Computed values

- dithallium tritelluride (Tl2Te3) (space group Cmcm, orthorhombic): DFT (r2SCAN) ΔH_f -0.19 eV/atom; vs observed: Tl2Te3 (C2/c): formation enthalpy -90.2 kJ/mol (at 298 K, by electromotive force measurements)
- SrPtSi3 (space group I4mm): DFT (r2SCAN) ΔH_f -0.69 eV/atom
- Li7Mn2O2F7 (space group I4/mmm): r2SCAN+U ΔH_f -2.87 eV/atom
- B4 Cr1 Dy1 (space group Pbam, orthorhombic): DFT (r2SCAN) ΔH_f -0.72 eV/atom
- Br1 La1 Se1 (space group Pnma, orthorhombic): r2SCAN+rVV10 ΔH_f -2.30 eV/atom
- NbSe2 (space group C2/m): DFT (r2SCAN) ΔH_f -0.96 eV/atom
- Ag2 H1 Na1 S2 (space group P3m1, trigonal): DFT (r2SCAN) ΔH_f -0.42 eV/atom
- In1 Mo2 Ti3 (space group P4/mmm, tetragonal): DFT (r2SCAN) ΔH_f -0.20 eV/atom
- cesium tetrabromopalladate(II) (Cs2PdBr4) (space group P4/mmm, tetragonal): r2SCAN+rVV10 ΔH_f -1.36 eV/atom
- Li2 Mo2 N4 Zn1 (space group R-3m, rhombohedral): DFT (r2SCAN) ΔH_f -0.57 eV/atom
- Bi2 Pb1 Po2 Te2 (space group R-3m, rhombohedral): optB86b-vdW ΔH_f -0.21 eV/atom
- Hf2SnH (space group I4/mcm): DFT (PBEsol) ΔH_f -0.49 eV/atom
- Ca1 Ge1 H1 Ni1 (space group P4/nmm, tetragonal): DFT (r2SCAN) ΔH_f -0.57 eV/atom
- Li1 Lu1 S2 (space group I41/amd, tetragonal): DFT (r2SCAN) ΔH_f -2.08 eV/atom
- B2 O6 Te1 (space group P-1, triclinic): r2SCAN+rVV10 ΔH_f -1.85 eV/atom
- t-hafnium dioxide: DFT (r2SCAN) ΔH_f -3.75 eV/atom; vs observed: HfO2 (monoclinic, P21/c): formation enthalpy -1113 kJ/mol (298 K)
- antimony oxysulfide (Sb2OS2) (space group P21/m, monoclinic): r2SCAN+D4 ΔH_f -0.65 eV/atom
- KBa2NH2 (space group R-3m): DFT (r2SCAN) ΔH_f -0.55 eV/atom
- Cs6KAgO2 (space group P-6m2): DFT (r2SCAN) ΔH_f -0.63 eV/atom
- PrPtCd4 (space group Cmcm): DFT (r2SCAN) ΔH_f -0.45 eV/atom
- Nd4 O9 Se5 Ti4 (space group P4/mmm, tetragonal): DFT (r2SCAN) ΔH_f -2.91 eV/atom
- Al1 Cl6 Li3 (space group R3, rhombohedral): r2SCAN+rVV10 ΔH_f -1.98 eV/atom
- Cl4 Pb1 Sn1 (space group P2/m, monoclinic): r2SCAN+rVV10 ΔH_f -1.24 eV/atom
- Ag4 Ca3 Pb2 (space group P-6m2, hexagonal): DFT (r2SCAN) ΔH_f -0.39 eV/atom
- Ag1 Ca3 Na2 Sb3 (space group Amm2, orthorhombic): hybrid DFT (HSE06) ΔH_f -0.87 eV/atom
- Ag1 Au2 Br3 (space group Cmme, orthorhombic): vdW-DF-cx ΔH_f -0.13 eV/atom
- F2 O3 Sc1 Ta1 (space group Pc, monoclinic): DFT (r2SCAN) ΔH_f -3.60 eV/atom
- Ba2SrO3 (space group Immm): r2SCAN+rVV10 ΔH_f -2.88 eV/atom
- As1 Ba1 Ni1 (space group P63/mmc, hexagonal): DFT (r2SCAN) ΔH_f -0.81 eV/atom
- antiperovskite Li3HS: r2SCAN+rVV10 ΔH_f -1.05 eV/atom
- KLiCd2Bi2 (space group P-3m1): DFT (r2SCAN) ΔH_f -0.38 eV/atom
- La1 Ni1 Si1 Th2 (space group Amm2, orthorhombic): DFT (r2SCAN) ΔH_f -0.45 eV/atom